hcp zinc / revPBE / volume 15.7 Å³/atom; vs expt.: volume = 15.21 Å³/atom (diffraction)
wurtzite magnesium telluride / rev-vdW-DF2 / lattice constant a 4.591 Å / lattice constant c 7.455 Å; vs expt.: a = 4.54, c = 7.395 Å